DFT results

According to r²SCAN, AgNaO (Pnma, No. 62) (at 8 GPa) has an a-axis length of 6.560 Å, a lattice parameter b of 3.053 Å, a c of 7.656 Å, a theoretical density of 6.361 g/cm^3, a mean NN distance of 2.222 Å and an avg. NN distance at the O site (9 neighbors) of 2.468 Å.
At the PBEsol level, LaYSiGeO7 (P1, No. 1) (+1.2% biaxial strain in the (010) plane) shows an a-axis length of 4.879 Å, a lattice parameter b of 5.738 Å, a c of 5.922 Å, a theoretical density of 4.648 g/cm^3, a mean NN distance of 1.800 Å and a shortest center-to-vertex distance in the La coordination polyhedron of 2.348 Å.
According to r²SCAN, SnTiBa2O6 (P4/mmm, No. 123) (+1% biaxial strain in the (001) plane) has an a-axis length of 4.115 Å, a c of 8.062 Å, a theoretical density of 6.535 g/cm^3, a mean NN distance of 2.180 Å, a shortest center-to-vertex distance in the Ti coordination polyhedron of 1.944 Å and a maximum distance from Ti to its first-shell neighbors of 2.057 Å.
According to PBEsol, Cu5Ni3 (Cm, No. 8) has an a-axis length of 7.876 Å, a lattice parameter b of 3.538 Å, a c of 7.049 Å, a theoretical density of 9.331 g/cm^3, a mean NN distance of 2.467 Å and a lattice angle β of the conventional cell of 116.5 degrees.
As measured, CaCO3 (aragonite, Pnma) has a = 4.96, b = 7.964, c = 5.742 Å (single crystal, 300 K, Pmcn setting, single-crystal XRD, on the paper's own axes). As measured, unstrained CaCO3 (aragonite, Pnma) has a density of 2.94 g/cm³ (specific gravity). At the PBE level, calcium carbonate (Pnma, No. 62) (-1% biaxial strain in the (010) plane) shows an a-axis length of 6.601 Å, a lattice parameter b of 8.582 Å, a c of 4.497 Å, a theoretical density of 2.609 g/cm^3, a mean NN distance of 1.513 Å and a shortest center-to-vertex distance in the C coordination polyhedron of 1.290 Å.
In experiments on PbCa3O (Pm-3m) at ambient pressure, a = 4.847 Å (diffraction). According to PBEsol, antiperovskite PbCa3O (Pm-3m, No. 221) (at 1 GPa) has an a-axis length of 4.779 Å, a theoretical density of 5.226 g/cm^3, a mean NN distance of 2.587 Å, a shortest center-to-vertex distance in the O coordination polyhedron of 2.389 Å, a maximum distance from O to its first-shell neighbors of 2.389 Å and a volume change of -1.646 %.
According to PBEsol, ZnCuMg (Imma, No. 74) (+2% uniaxial strain along [100]) has an a-axis length of 5.094 Å, a lattice parameter b of 5.036 Å, a c of 6.974 Å, a theoretical density of 5.690 g/cm^3, a mean NN distance of 2.624 Å and a shortest center-to-vertex distance in the Mg coordination polyhedron of 2.874 Å.
In the lab, BiI (C2/m) shows a = 14.213, b = 4.423, c = 19.939 Å (single crystal, 295 K, single-crystal X-ray diffraction, on the paper's own axes). According to PBE+D3(BJ), β-bismuth monoiodide (+2% uniaxial strain along [100]) has an a-axis length of 14.76 Å, a lattice parameter b of 4.352 Å, a c of 10.55 Å, a theoretical density of 6.986 g/cm^3, a mean NN distance of 3.089 Å and a shortest center-to-vertex distance in the Bi coordination polyhedron of 3.037 Å.